According to GW (G₀W₀@PBEsol), Cu2AlGaO4 (space group P-3m1) (-1% biaxial strain in the (0001) plane) has a calculated band gap of 2.36 eV. Experimentally, unstrained CuAl0.5Ga0.5O2 (alloy, R-3m) has a band gap of 2.84 eV (optical absorption).
According to DFT-PBEsol, Hf3ZrC2N2 (space group Pm) (+1% uniaxial strain along [001]) has a cell parameter a of 5.585 angstrom, a b-axis length of 3.225 angstrom, a unit-cell parameter c of 5.651 angstrom, a crystallographic density Dx of 11.76 g/cc, a mean nearest-neighbour distance of 2.276 angstrom and a smallest first-neighbour distance of nitrogen of 2.271 angstrom.
According to DFT (LDA), NbPI (space group P-6m2) has a volume per atom of 23.6 Å³/atom.
According to PET-OMat-S (machine-learned potential), In4GaSb5 (space group R3m) has a B0 of 39 GPa.
According to MACE-MPA-0 (machine-learned potential), Y2ScGaN4 (space group R-3m) has a formation energy per atom of -1.30 eV per atom.
According to DFT-HSE06, a sheet of GeBi2SeTe3 (remark: doubtful) has an ionization energy of 5.29 eV.
At the DFT-PBEsol level, C49 titanium disilicide (-0.75% (001) biaxial strain) shows a cell parameter a of 3.490 angstrom, a b-axis length of 13.25 angstrom, a unit-cell parameter c of 3.571 angstrom, a crystallographic density Dx of 4.184 g/cc, a mean nearest-neighbour distance of 2.483 angstrom and a smallest first-neighbour distance of silicon of 2.394 angstrom. Experimentally, TiSi2 (Cmcm) has a = 3.55, b = 13.49, c = 3.55 Å (film, X-ray diffraction, on the paper's own axes). Experimentally, unstrained TiSi2 (C49, Cmcm) has a density of 3.85 g/cm³ (X-ray).
At the DFT-PBE level, WN (tungsten mononitride) (space group P63/mmc) shows an electronic DOS in a window of about ±0.2 eV centered on the Fermi energy of 0.408 states/eV per atom.
According to rSCAN, AlIn2GaAs4 (space group P-42m) (-0.8% [001] uniaxial strain) has a calculated band gap of 0.74 eV.
According to TPSS, MgZnO2 (space group P3m1) (-2.25% biaxial strain in the (0001) plane, other dimensions held) has a calculated band gap of 2.01 eV. In experiments on Mg0.5Zn0.5O (alloy), the band gap is 4.5 eV (film).
According to PW91, Sn5Ge7 (space group P3) ([0001], [11-20] shear strain component = +1.2%) has a calculated band gap of 0.00 eV.
At the revPBE level, TaNbC2 (space group P4/mmm) (+2% biaxial strain in the (110) plane) shows a calculated band gap of 0.00 eV.